Calculated properties

optB86b-vdW gives PdSeO3 (space group P21/m, monoclinic) an atomic volume of 15.1 Å3/atom. In experiments on it, the volume is 15.14 Å³/atom (193 K, diffraction).

r²SCAN+rVV10 gives Ni2Te4I (2 0 -1) (space group C2/m, monoclinic) a surface energy σ of 0.26 J m-2.